First-principles data

With TASK, we obtain for YLuPSbO₈ (I4̄m2) a conduction-band effective mass of 0.79 m_0.
With DFT-r2SCAN, we obtain for NiAu (P4/nmm) a formation energy per atom of 0.09 eV atom⁻¹.
Calculations on YSc₅AlN₇ (R3m) (-3% uniaxial strain along [1-100]) with DFT-HSE06 yield an average volume per atom of 11.1 Å³/atom.
Calculations on Al₆PAs₅ (P4̄m2) (at 4 GPa) with M06-2X yield a calculated band-gap energy of 3.98 eV.
With HSE12s, we obtain for BaMg₂In₂ (I4/mmm) a calculated band-gap energy of 0.00 eV.
With PET-OMat-S (machine-learned potential), we obtain for TaNb3C2N2 (P-6m2) an elastic stiffness constant C44 of 123.9 GPa, a polycrystalline Poisson's ratio ν (Hill average) of 0.288, a speed of sound (longitudinal, polycrystalline) of 7.215 km s⁻¹, an isotropic aggregate VS of 3.940 km s⁻¹ and a Debye characteristic temperature from elastic data of 586.5 K.
Calculations on RbKLi₂Se₂ (P4mm) with PET-OMat-S+D3(BJ) (machine-learned potential) yield an elastic stiffness constant C44 of 11.69 GPa, a polycrystalline Poisson's ratio ν (Hill average) of 0.246, a speed of sound (longitudinal, polycrystalline) of 3.746 km s⁻¹, an isotropic aggregate VS of 2.173 km s⁻¹ and a Debye characteristic temperature from elastic data of 247.4 K.
Calculations on Sc₃Y₂Al₂N₇ (R3̄m) with DFT-PBEsol yield a K0 of 204 GPa.
With AM05, we obtain for full-Heusler YPd₂Sn (remark: without LO-TO splitting) a maximum zone-center phonon frequency (no LO-TO splitting) of 175 cm⁻¹.
Calculations on Sc₂SiTe (R3̄m) (+2% biaxial strain in the (10-10) plane) with DFT-PBEsol yield an average volume per atom of 22.6 Å³/atom.
Calculations on WPtAg (P4/nmm) (+2.4% biaxial strain in the (001) plane) with EAM (force field) yield a strain energy per atom of 3.019 meV per atom and an average in-plane stress (tensile positive) of 0.899 GPa.
Calculations on V₄Mo₂N₃ (C2) with DFT-PBEsol (remark: without LO-TO splitting) yield a maximum zone-center phonon frequency (no LO-TO splitting) of 687 cm⁻¹.
Calculations on AgZnBiO₄ (I4̄) with DFT (LDA) (remark: doubtful: it relaxed to a cell whose proportions differ from the given one's by over 8%) yield a N(E) within ~0.2 eV of EF of 0.251 states/eV per atom.
Calculations on Ti₃Ni₂Au₃ (P6̄2m) with MACE-MPA-0 (machine-learned potential) yield a K0 of 140 GPa.
With LDA (VWN), we obtain for Ni₂CuAl (I4̄m2) a calculated band-gap energy of 0.00 eV.
With PET-OMAD-S (machine-learned potential), we obtain for Ba4SiGe (R-3m) a lowest zone-center optical phonon frequency (negative if imaginary) of 53.53 cm⁻¹.
Calculations on scheelite-type CaMoO4 (I41/a) with r2SCAN-L yield an average volume per atom of 13.0 Å³/atom. Experiment gives it a volume of 12.99 Å³/atom (298 K, diffraction).
Calculations on Fe₅MoGe₂ (P4̄m2) with PET-OMat-S (machine-learned potential) yield a formation energy per atom of -0.01 eV atom⁻¹.
Calculations on RhPdNi₂Ge₂ (P4mm) with DFT (LDA) yield a N(E) within ~0.2 eV of EF of 0.378 states/eV per atom.
Calculations on Ag₂Se (P3̄m1) with DFT-r2SCAN (remark: without LO-TO splitting) yield a maximum zone-center phonon frequency (no LO-TO splitting) of 108 cm⁻¹.
With r2SCAN+SOC, we obtain for Pb₂Sn₃HgS₆ (Cm) (remark: doubtful: it includes the strain energy of another functional's geometry) a formation energy per atom of -0.42 eV atom⁻¹.
With DFT-r2SCAN, we obtain for Sc3In3SnGe2Al3 (P-1) an average distance d_avg from Ge to the 12 nearest atoms of 3.043 Å.
With r2SCAN+SOC, we obtain for PbGe₂Si₅ (Cm) a formation energy per atom of 0.14 eV atom⁻¹.
Calculations on Sr₂SnTe₃Se (Ama2) with GW (G₀W₀@r2SCAN) yield a calculated band-gap energy of 2.46 eV.
With MACE-MPA-0 (machine-learned potential), we obtain for MgNi2B2 (I4/mmm) a Voigt–Reuss–Hill shear modulus of 87.74 GPa, a modulus of elasticity (Hill average) of 224.7 GPa, an elastic stiffness constant C11 of 267.0 GPa, an elastic stiffness constant C12 of 145.0 GPa, an elastic stiffness constant C13 of 111.6 GPa and an elastic stiffness constant C33 of 266.1 GPa.
With DFT-PBEsol, we obtain for Mg₃Hf₂ZrIr₃In₃ (Imm2) (remark: doubtful) a static dielectric constant of 35.8.
With MACE-MPA-0 (machine-learned potential), we obtain for Ti3VCN (Imm2) a lowest zone-center optical phonon frequency (negative if imaginary) of 133.1 cm⁻¹.
With DFT-PBEsol, we obtain for GaAlN₂ (R3m) (+1% uniaxial strain along [11-20]) a strain energy per atom of 0.959 meV per atom and a uniaxial stress (tension positive) of 2.877 GPa.
With PET-MAD-S 1.6+D3(BJ) (machine-learned potential), we obtain for MgZn2CdTeSSe2 (Pm) a Voigt–Reuss–Hill shear modulus of 21.43 GPa, a modulus of elasticity (Hill average) of 56.84 GPa, a highest Gamma-point phonon wavenumber of the calculated cell of 314.6 cm⁻¹, a mixing energy relative to MgZn₂CdS₂Se₂ and MgZn₂CdTe₂Se₂ in the Pm structure of 18.99 meV per atom, a polycrystalline Poisson's ratio ν (Hill average) of 0.326 and a speed of sound (longitudinal, polycrystalline) of 4.154 km s⁻¹.
With r2SCAN+D3(BJ), we obtain for Na2CdSnSe2S2 (C2) (remark: doubtful: it includes the strain energy of another functional's geometry) a mixing energy relative to Na₂CdSnS₄ and Na₂CdSnSe₄ in the I4̄ structure of 1.325 meV per atom.
Calculations on SiC (P6̄m2) (at 3 GPa) with r2SCAN+rVV10 yield an average volume per atom of 12.9 Å³/atom. As measured, SiC (R3m) at ambient pressure has a volume of 10.33 Å³/atom (diffraction).
With DFT-PBEsol, we obtain for BaCdOSe (P63mc) (+1.5% biaxial strain in the (0001) plane) a static dielectric constant of 12.3.